Simulation summary

rev-vdW-DF2 gives CuTe5 [Cmcm, #63] an enthalpy of formation of 0.03 eV atom⁻¹.
r2SCAN+rVV10 gives Si4BC4P [R3m, #160] a ρ_calc of 3.15 g/cm^3, an E_compound − E_competing phases of 60 meV per atom and a cohesive energy (E_coh) of 6.29 eV atom⁻¹.
r2SCAN meta-GGA gives the (100) surface of Ge3SiO8 [Cmmm] a specific surface energy of 1.21 J/m².
r2SCAN meta-GGA predicts that the Pd6SiSb2 (10-10) surface [P-62m, #189] has a specific surface energy of 0.84 J/m².
r2SCAN+rVV10 predicts that the Ag3PS4 (110) surface [Pmn2_1, #31] (remark: perhaps lowered by a distortion) has a specific surface energy of 0.34 J/m².
r2SCAN+U predicts that Ag2NiSnO4 [P2/m] has a net magnetic moment μ of 0.00 μB per atom.
HSE06+D3 gives HgSe [Pnma, #62] a cell volume per atom of 25.8 Å³ per atom. As measured, HgSe (F-43m) has a volume of 28.15 Å³/atom (diffraction).
r2SCAN meta-GGA gives the Tm5Mg2S8 (001) surface [Immm, #71] a specific surface energy of 0.67 J/m².